LDA predicts that SnPbBa₂O₆ (P4/mmm) (+1% biaxial strain in the (001) plane, other dimensions held) (remark: doubtful) has an electronic density of states near the Fermi level (within about 0.2 eV) of 0.091 states/eV per atom.

SevenNet-l3i5 (machine-learned potential) gives Mn2SSe (C222) (remark: doubtful) a G_Hill of 10.58 GPa, an aggregate Young's modulus Y (VRH) of 30.07 GPa, a Poisson's ratio (Hill) of 0.420, an isotropic aggregate VP of 4.520 km/s, a polycrystalline transverse sound velocity of 1.674 km/s and a Debye temperature ΘD from the average sound velocity of 195.4 K.

rev-vdW-DF2 predicts that Zr₂HfS₆ (P3̄m1) (-4.5% biaxial strain in the (0001) plane) has an average volume per atom of 20 Å^3/atom.

MACE-MPA-0+D3(BJ) (machine-learned potential) predicts that a nanosheet of Sn₂CO₂ (+3% biaxial strain in its plane) has a lowest zone-center optical phonon frequency (negative if imaginary) of 99.65 1/cm.

PBE+D3(BJ) gives MoW₃Se₆Te₂ (Pmm2) (-2% uniaxial strain along [001]) a calculated band gap of 0.7 eV.

GGA-PBE gives Al₂NiTi (Fm3̄m) an electronic density of states near the Fermi level (within about 0.2 eV) of 1.032 states/eV per atom, an average band velocity magnitude at EF of 2.159 10⁵ m/s, a spin polarisation in the vicinity of the Fermi level of 12.24 %, a G_Hill of 14.01 GPa, an aggregate Young's modulus Y (VRH) of 40.46 GPa and an elastic stiffness c11 of 123.5 GPa.

PET-OMat-S (machine-learned potential) gives HfO₂ (P3₁21) an average volume per atom of 25 Å^3/atom. Experiment gives HfO2 (P21/c) a volume of 11.53 Å³/atom (diffraction).

GGA-PBEsol predicts that PtH₄ (I4₁md) (+1% biaxial strain in the (001) plane) (remark: without LO-TO splitting) has a highest optical phonon frequency at Γ of 2286 1/cm.

GGA-PBE gives a nanosheet of InBi₂SbTe₆ (remark: doubtful) an EA of 4.8 eV.

r²SCAN predicts that MnCd₃Se₄ (Pmm2) has a total magnetic moment per atom of 0.0 μ_B/atom.

GGA-PBE gives Zn₃Au (Pm3̄m) a lowest zone-center optical phonon frequency (negative if imaginary) of 90.88 1/cm.

AM05 gives Sr₃RbAsSe₂ (P4/mmm) (-3% biaxial strain in the (001) plane) an average volume per atom of 34 Å^3/atom.

GGA-PBEsol predicts that NiRh₅Ti₄ (P4/mmm) has an electronic density of states near the Fermi level (within about 0.2 eV) of 0.988 states/eV per atom and a spin polarisation in the vicinity of the Fermi level of -7.20 %.

HSE06@PBE predicts that Tl2ClI (Amm2) has a calculated Eg^dir of 2.085 eV.

rev-vdW-DF2 predicts that ordered Mg₀.₅Zn₀.₅O (R3̄m) (-2.4% uniaxial strain along [1-100]) has an average volume per atom of 10 Å^3/atom.

rigid-ion Morse (force field) predicts that GeO₂ (Pa3̄) has a B0 of 297 GPa. Experimentally, GeO2 (P42/mnm) has a bulk modulus of 259 GPa (single crystal, ultrasonics).